Computed values

* Sr2HfZrO6 (No. 25): DFT-r2SCAN (remark: doubtful) V/N 14.1 Å3/atom
* periclase (magnesium oxide), -0.8% biaxial strain in the (111) plane: DFT-PBE V/N 9.4 Å3/atom; vs experimental value: unstrained MgO (Fm-3m): volume = 9.35 Å³/atom (300 K, diffraction)
* Au2CuInSn (No. 156), -1.5% biaxial strain in the (11-20) plane: CHGNet 0.3.0 (machine-learned potential) V/N 21.5 Å3/atom
* HfSiC2 (No. 186), -2.25% biaxial strain in the (0001) plane: PET-OMAD-S (machine-learned potential) V/N 12.7 Å3/atom
* ZrHf2NbN4 (Cmmm): DFT-PBEsol V/N 11.2 Å3/atom
* AgLi7O4 (R-3m): DFT-PBE V/N 12.8 Å3/atom
* PdPt5 (No. 187): EAM (force field) V/N 15.1 Å3/atom
* Cd4TeS3 (P-43m), +1.6% uniaxial strain along [111]: DFT (LDA) V/N 26.6 Å3/atom
* cubic cesium tin bromide, +2% uniaxial strain along [110]: PET-OMat-S (machine-learned potential) V/N 41.4 Å3/atom
* TiNiSi (No. 216), +0.8% uniaxial strain along [111]: DFT-PBEsol V/N 14.1 Å3/atom; vs experimental value: unstrained TiNiSi (Pnma): volume = 13.19 Å³/atom (diffraction)
* KH (potassium hydride) (No. 225): DFT-PBEsol V/N 21.7 Å3/atom; vs experimental value: volume = 23.15 Å³/atom (diffraction)
* In2Al4N3As3 (No. 8): DFT-r2SCAN V/N 17.5 Å3/atom